DFT results

MoTi$_2$Mg (space group P4/mmm)
functional: PET-OMat-S (machine-learned potential)
shear modulus (Hill average): 36.31 GPa
Young's modulus (Hill average): 95.41 GPa
elastic constant C11: 178.8 GPa
elastic constant C12: 67.17 GPa
elastic constant C13: 58.84 GPa
elastic constant C33: 90.12 GPa

SnSb$_2$Te$_4$ (space group R$\bar{3}$m), +2.4% biaxial strain in the (0001) plane
functional: r2SCAN+rVV10
volume: 33.3 Å³/atom
experiment: unstrained SnSb2Te4 (R-3m): volume = 31.94 Å³/atom (diffraction)

ScRu2GeP (space group I4mm)
functional: PET-MAD-S 1.6 (machine-learned potential)
shear modulus (Hill average): 66.36 GPa
Young's modulus (Hill average): 174.1 GPa
elastic constant C11: 255.8 GPa
elastic constant C12: 102.5 GPa
elastic constant C13: 103.9 GPa
elastic constant C33: 256.9 GPa

BiSrLi (space group P6$_3$/mmc)
functional: SOGGA11
electron effective mass: 0.13 m_e